First-principles data

Task: estimate the r²SCAN result for Mn3As (Cmcm, no. 63).
Answer: volume 15.3 Å³ per atom

Task: estimate the r2SCAN+D4 result for NOBr (Pnma).
Answer: volume 22.5 Å³ per atom

Task: estimate the r2SCAN+rVV10 result for Mg2CaSb2 (P-3m1, no. 164).
Answer: crystallographic density Dx 3.92 g/cm3, E_compound − E_competing phases -102 meV per atom and crystal binding energy relative to isolated atoms 3.17 eV atom⁻¹
When it is measured, the density is 3.95 g/cm³ (Al2CaSi2 type, direct density measurement).

Q: What does r2SCAN+U give for monoclinic double perovskite CrSr2SbO6 (C2/m, no. 12)?
A: The calculated electronic band gap is 2.07 eV.

Q: What does GGA-PBE give for CrZnO4 (Cmcm, no. 63)?
A: The calculated minimum direct band gap is 2.02 eV.

Task: estimate the r²SCAN result for GeIrS (P21, no. 4).
Answer: volume 16.6 Å³ per atom

Task: estimate the GGA-PBE result for CrO(OH) (Pmn21).
Answer: bulk modulus 162 GPa
Measurements on it find a bulk modulus of 191 GPa (300 K, synchrotron X-ray diffraction to 6.2 GPa).

Task: estimate the r2SCAN+rVV10 result for PdK4P2Cl2 (Ima2, no. 46).
Answer: ΔHf -1.31 eV atom⁻¹

Task: estimate the r²SCAN result for CuNa3F5 (C2/c, no. 15).
Answer: calculated electronic band gap 2.12 eV

Task: estimate the r2SCAN+rVV10 result for SiO2 (R-3m).
Answer: net spin moment 0.00 μB per atom

Task: estimate the r2SCAN+U+rVV10 result for Co(OH)2 (C2/m).
Answer: maximum on-site magnetic moment 2.64 Bohr magnetons, μ_0M_s 0.00 T and energy advantage of parallel spin alignment over the best alternative arrangement -1 meV per magnetic atom

Q: What does GGA-PBE give for TaIr3 (P63/mmc)?
A: The ΔHf is -0.68 eV atom⁻¹.

Task: estimate the r2SCAN+rVV10 result for BiAuCa2 (P21/m, no. 11).
Answer: shear modulus 28 GPa and Young's modulus 70 GPa

Q: What does r2SCAN+U give for Ni2Li3SbO6 (C2/m, no. 12)?
A: The crystallographic density Dx is 5.26 g/cm3 and the E_compound − E_competing phases is -28 meV per atom.

Q: What does r²SCAN give for WBe22 (Fd-3m)?
A: The volume is 8.4 Å³ per atom.

Task: estimate the r2SCAN+D4 result for BiHgO2I (P21/m).
Answer: crystallographic density Dx 8.02 g/cm3 and E_compound − E_competing phases 21 meV per atom

Task: estimate the r²SCAN result for SrBr2O6 (Cc, no. 9).
Answer: volume 15.9 Å³ per atom

Q: What does GGA-PBE give for ZnCuZrSc (F-43m, no. 216)?
A: The volume is 18.1 Å³ per atom.

Q: What does r²SCAN give for CrCuS2 (R3m, no. 160)?
A: The crystallographic density Dx is 4.57 g/cm3, the E_compound − E_competing phases is 10 meV per atom and the crystal binding energy relative to isolated atoms is 4.09 eV atom⁻¹.

Q: What does HSEsol give for Ba3Cs2GeCl4 (Immm, no. 71)?
A: The ΔHf is -1.84 eV atom⁻¹.

Task: estimate the r2SCAN+U result for AgAsF6 (R-3, no. 148).
Answer: crystallographic density Dx 4.40 g/cm3 and E_compound − E_competing phases -118 meV per atom

Q: What does r2SCAN+U give for MoLiF4 (I41md, no. 109)?
A: The crystallographic density Dx is 4.11 g/cm3.

Q: What does r²SCAN give for Ir2BaGe2 (I4/mmm, no. 139)?
A: The shear modulus is 50 GPa and the Young's modulus is 124 GPa.

Task: estimate the r2SCAN+D4 result for HgC2N2 (I-42d, no. 122).
Answer: lattice energy UL 126.2 kJ mol⁻¹